monoclinic Cu<sub>3</sub>(PO<sub>4</sub>)<sub>2</sub> (copper(II) phosphate) [P2<sub>1</sub>/c, #14]
functional: hybrid DFT (HSE06)
calculated band gap: 3.7 eV

monoclinic GaSbSe<sub>3</sub> [P2<sub>1</sub>/c, #14], NSP calculation
functional: r2SCAN+rVV10
calculated least direct gap: 1.04 eV

Ni2Pt3 [P-3m1]
functional: DFT (r2SCAN)
net magnetic moment: 0.0 μB/atom

hexagonal Nb<sub>3</sub>V<sub>2</sub>N<sub>6</sub> [P6<sub>3</sub>/mcm, #193], double counting: following, bands: pbesol, kelvin: 600
functional: PBEsol+DMFT at 600 K, paramagnetic
paramagnet's gap by DMFT: 0.0 eV
mass enhancement by DMFT: 1.40
electronic heat capacity coefficient γ by DMFT, per formula unit: 20.6 mJ/(mol K²)
paramagnet's largest lasting local moment along one axis by DMFT: 0.40 μB
largest instantaneous local moment along one axis by DMFT: 1.72 μB

trigonal B<sub>5</sub>C<sub>2</sub>N<sub>5</sub> [P3m1, #156], compare: mixture
functional: RPBE
volume in RPBE: 6.03 Å³ per atom
formation energy in RPBE: -0.735 eV per atom

tetragonal Na<sub>4</sub>CdO<sub>3</sub> [I-4m2, #119]
functional: r2SCAN+rVV10
density: 3.64 g/cm³
energy above competing phases: 97 meV/atom
cohesive energy: 3.09 eV/atom

monoclinic Cu<sub>3</sub>FeRh<sub>4</sub>O<sub>9</sub> [C2/m, #12]
functional: r2SCAN+U
density: 6.82 g/cm³
energy above competing phases: 51 meV/atom

(C6H16O3N2)Cl2·H2O [P1]
functional: r2SCAN+rVV10
volume: 9 Å³/atom
observed: volume = 9.15 Å³/atom (100 K, diffraction)

orthorhombic Ti<sub>3</sub>VO<sub>8</sub> [C222, #21]
functional: spin-polarised G₀W₀@HSE06
margin from the conduction edge up to the lowest empty d level by G0W0 from HSE06: 0.00 eV

monoclinic Ru<sub>3</sub>O<sub>8</sub> [P2<sub>1</sub>/c, #14], double counting: following, bands: r2scan, kelvin: 600
functional: r2SCAN+DMFT at 600 K
magnetic ions' share of the states at the poorer edge of the gap by DMFT, taken as 0 if there is no gap or a wide band sets it: 0.00 %

Ca3Nd3Cu3AlO12 [P4/nmm]
functional: hybrid DFT (HSE06)
remark: 4f levels left out
calculated band gap: 2.4 eV

monoclinic K<sub>12</sub>Ga<sub>5</sub>Ge<sub>7</sub>H<sub>41</sub> [Pm, #6]
functional: DFT (r2SCAN)
Young's modulus: 19 GPa

orthorhombic Mg<sub>2</sub>(BO<sub>3</sub>)(OH) [Pnma, #62]
functional: r2SCAN+rVV10
net magnetic moment: 0.0 μB/atom

orthorhombic MgScAlSe<sub>4</sub> [Imma, #74]
functional: DFT (r2SCAN)
shear modulus: 33 GPa
Young's modulus: 86 GPa

rhombohedral BiSi<sub>2</sub>O<sub>4</sub> [R32, #155]
functional: r2SCAN+rVV10
density: 4.23 g/cm³
energy above competing phases: 81 meV/atom
cohesive energy: 5.91 eV/atom

monoclinic CaSc<sub>5</sub>Mn<sub>3</sub> [P2/m, #10]
functional: DFT (r2SCAN)
density: 3.44 g/cm³
energy above competing phases: 158 meV/atom
cohesive energy: 3.46 eV/atom
states at Fermi level: 1.05 per eV per atom

orthorhombic In<sub>2</sub>AlN<sub>2</sub> [Pmc2<sub>1</sub>, #26]
functional: DFT (r2SCAN)
density: 6.10 g/cm³
energy above competing phases: 48 meV/atom
cohesive energy: 4.24 eV/atom
states at Fermi level: 0.08 per eV per atom

triclinic AuRe<sub>3</sub>Se<sub>4</sub>(012) slab [P-1, #2]
functional: r2SCAN+rVV10
surface energy: 0.6 J/m2

orthorhombic Co<sub>2</sub>Rh<sub>3</sub>Ge<sub>3</sub> [Pbam, #55]
functional: DFT (r2SCAN)
bulk modulus: 173 GPa

monoclinic CuSc<sub>2</sub>O<sub>4</sub> [P2<sub>1</sub>/c, #14]
functional: DFT (r2SCAN)
formation energy: -2.9 eV/atom

orthorhombic ordered In<sub>0.5</sub>Ga<sub>0.5</sub>Sb<sub>2</sub> [F222, #22]
functional: r2SCAN+rVV10
density: 5.96 g/cm³
energy above competing phases: 178 meV/atom
cohesive energy: 2.77 eV/atom
states at Fermi level: 0.24 per eV per atom

monoclinic Cu<sub>2</sub>PtO<sub>4</sub> [C2/m, #12]
functional: r2SCAN+U
remark: not an altermagnet, but too close in energy to one to be ranked
spin polarisation of a current along its best direction: 0.00 %
largest altermagnetic splitting: 0.00 eV
mean altermagnetic splitting: 0.000 eV

tetragonal MoC (molybdenum monocarbide) [I4<sub>1</sub>md, #109]
functional: r2SCAN, Reuss's bound at 300 K
Reuss bulk modulus at 300 K by r2SCAN: 355.7 GPa

tetragonal Ta<sub>2</sub>MnB<sub>2</sub> [P4/mbm, #127]
functional: DFT (r2SCAN)
shear modulus: 205 GPa
Young's modulus: 485 GPa

orthorhombic MoN (molybdenum mononitride) [Pnma, #62], NSP calculation
functional: DFT (r2SCAN)
shear modulus: 223 GPa
Young's modulus: 551 GPa
observed: MoN (P63mc): shear modulus = 190 GPa (ultrasonic sound velocities)

Ta2VN5 [P21/c]
functional: r2SCAN+rVV10
volume: 12 Å³/atom

triclinic BiNbSbSe<sub>6</sub> [P-1, #2]
functional: r2SCAN+rVV10
volume: 27 Å³/atom

monoclinic Ba<sub>3</sub>V<sub>4</sub>Ag<sub>3</sub> [C2/m, #12], NSP calculation
functional: DFT (r2SCAN)
formation energy: -0.1 eV/atom

Mn6Ga2Ge [C2/m]
functional: DFT (r2SCAN)
remark: the magnetic order is undecided
net magnetic moment: 0.0 μB/atom

rhombohedral Ga<sub>5</sub>Ge<sub>2</sub>Bi [R-3m, #166]
functional: DFT (r2SCAN)
volume: 21 Å³/atom

orthorhombic Ag<sub>2</sub>HfSiO<sub>5</sub> [Pna2<sub>1</sub>, #33]
functional: DFT (r2SCAN)
formation energy: -2.3 eV/atom

rhombohedral SiSb<sub>4</sub> [R-3m, #166]
functional: r2SCAN+rVV10
formation energy: 0.2 eV/atom